Computed values

AuGeAs2 in C2/m, +2% biaxial strain in the (100) plane | DFT-LDA | density of states within about 0.2 eV of the Fermi level: 0.320 states/eV per atom | mean Fermi velocity: 8.837 10⁵ m/s
Mg<sub>3</sub>Y<sub>2</sub>Sc in P4/mmm | r2SCAN meta-GGA | density of states within about 0.2 eV of the Fermi level: 1.160 states/eV per atom | Drude plasma energy (mean over directions): 3.864 eV | Drude plasma energy (in the basal plane): 3.947 eV | Drude plasma energy (along c): 3.692 eV | resistivity times mean free path, ρλ (mean over directions): 12.88 10⁻¹⁶ Ω m² | resistivity times mean free path, ρλ (in the basal plane): 12.08 10⁻¹⁶ Ω m²
Ti<sub>2</sub>CuPd<sub>5</sub> in I4/mmm | PBEsol+SOC | density of states within about 0.2 eV of the Fermi level: 1.051 states/eV per atom | largest spin moment on one atom: 0.432 μB | largest orbital moment on one atom, in size: 0.004 μB
YPt<sub>3</sub>P in P4mm, -2% biaxial strain in the (001) plane | r2SCAN+SOC | density of states within about 0.2 eV of the Fermi level: 0.388 states/eV per atom | energy relative to the unstrained cell: 13.40 meV/atom | mean in-plane stress, positive in tension: -6.531 GPa
LiScSn<sub>2</sub>O<sub>6</sub> in R3 | r2SCAN meta-GGA (remark: without LO-TO splitting) | highest zone-center phonon frequency: 702 cm-1
L12 Au<sub>3</sub>Li | GGA-PBEsol | volume: 15.8 Å³/atom; vs measured: volume 15.68 Å³/atom (diffraction)
Cu<sub>2</sub>ZnSiS<sub>2</sub>Te<sub>2</sub> in C2, -1.5% biaxial strain in the (001) plane | HSE06 hybrid DFT | lowest optical phonon at the zone centre (negative if imaginary): 65.38 cm⁻¹
Sn<sub>3</sub>S<sub>4</sub>Se<sub>2</sub> in C2/m, -4.5% uniaxial strain along [010] | rVV10 | energy relative to the unstrained cell: 16.47 meV/atom | uniaxial stress, positive in tension: -4.908 GPa